Simulation summary

[r²SCAN] Zr3GeO8 in I-42m, No. 121, magnesium replacing germanium, 1 in 4: cell length a = 5.052 Å, unit cell dimension c = 10.39 Å, average nearest-neighbor distance at the 4-coordinate dopant site = 1.976 Å, relative change in mean atomic volume = 0.507 %
[r²SCAN] copper(I) hexafluoroantimonate in Fm-3m, No. 225: cell length a = 8.066 Å
[r²SCAN+D3(BJ)] ZrPtSe2Te2 in P3m1, Cl substituting for Se (next to 3 Zr), 1 in 8: cell length a = 3.851 Å, unit cell dimension c = 12.06 Å, average nearest-neighbor distance at the 3-coordinate dopant site = 2.712 Å, relative change in mean atomic volume = 0.441 %
[r²SCAN] chalcopyrite zinc germanium phosphide in I-42d, No. 122, selenium replacing germanium, 6.25% Se: cell length a = 5.458 Å, unit cell dimension c = 10.77 Å, average nearest-neighbor distance at the 4-coordinate dopant site = 2.517 Å, relative change in mean atomic volume = 0.796 %
[r²SCAN+rVV10] Ge4Sb2Te7 in R-3m: cell length a = 4.230 Å, unit cell dimension c = 72.60 Å [measured: a = 4.207, c = 72.79 Å (trigonal)]
[r²SCAN] La2PtNi3As4 in C222, No. 21, silver replacing nickel (5-fold site), 1 in 9: cell length a = 6.190 Å, b lattice parameter = 6.146 Å, unit cell dimension c = 9.547 Å, average nearest-neighbor distance at the 5-coordinate dopant site = 2.633 Å, relative change in mean atomic volume = 2.580 %
[r²SCAN] Mg3Cd3S2Se4 in P3m1, No. 156, arsenic replacing sulfur (next to 4 Mg), 1 in 8: cell length a = 4.243 Å, unit cell dimension c = 20.46 Å, average nearest-neighbor distance at the 4-coordinate dopant site = 2.624 Å, relative change in mean atomic volume = 0.818 %
[PBEsol] tetragonal tungsten trioxide in P4/ncc, No. 130 (remark: doubtful: the cell's symmetry or starting geometry may have kept it from a lower structure): cell length a = 5.337 Å, unit cell dimension c = 7.828 Å, calculated density = 6.906 g/cm³ [measured: a = 5.288, c = 7.863 Å (diffraction); WO3 (P21/c): density = 7.16 g/cm³ (specific gravity)]
[r²SCAN] AgCu8In3 in P3m1: cell length a = 5.004 Å, unit cell dimension c = 7.914 Å
[r²SCAN] Ta3Al in Cmcm: cell length a = 6.214 Å, b lattice parameter = 9.561 Å, unit cell dimension c = 4.669 Å, calculated density = 13.65 g/cm³, avg. NN distance rNN = 2.782 Å, shortest nearest-neighbor distance = 2.769 Å
[PBEsol] InAuAs2 in C2/m, No. 12: cell length a = 11.54 Å, b lattice parameter = 3.676 Å, unit cell dimension c = 4.259 Å
[r²SCAN+rVV10] tin monosulfide in P2_1/m, No. 11: cell length a = 4.255 Å, b lattice parameter = 4.014 Å, unit cell dimension c = 5.970 Å
[HSE06] SrZnC2O6 in R-3, P substituting for O, 1 in 24: cell length a = 4.944 Å, unit cell dimension c = 17.10 Å, d_avg (doped site to nearest atom) = 1.786 Å, relative change in mean atomic volume = 3.621 %
[r²SCAN] VTaC2 in P3: cell length a = 5.180 Å, unit cell dimension c = 5.808 Å
[r²SCAN+D3(BJ)] MoReS4 in Pc: cell length a = 6.387 Å, b lattice parameter = 6.365 Å, unit cell dimension c = 5.468 Å, calculated density = 6.400 g/cm³, avg. NN distance rNN = 2.376 Å, β (conventional cell) = 106.7 °
[r²SCAN] Sc2Cu10Ga13Si in Cm, No. 8: cell length a = 9.776 Å, b lattice parameter = 8.723 Å, unit cell dimension c = 9.785 Å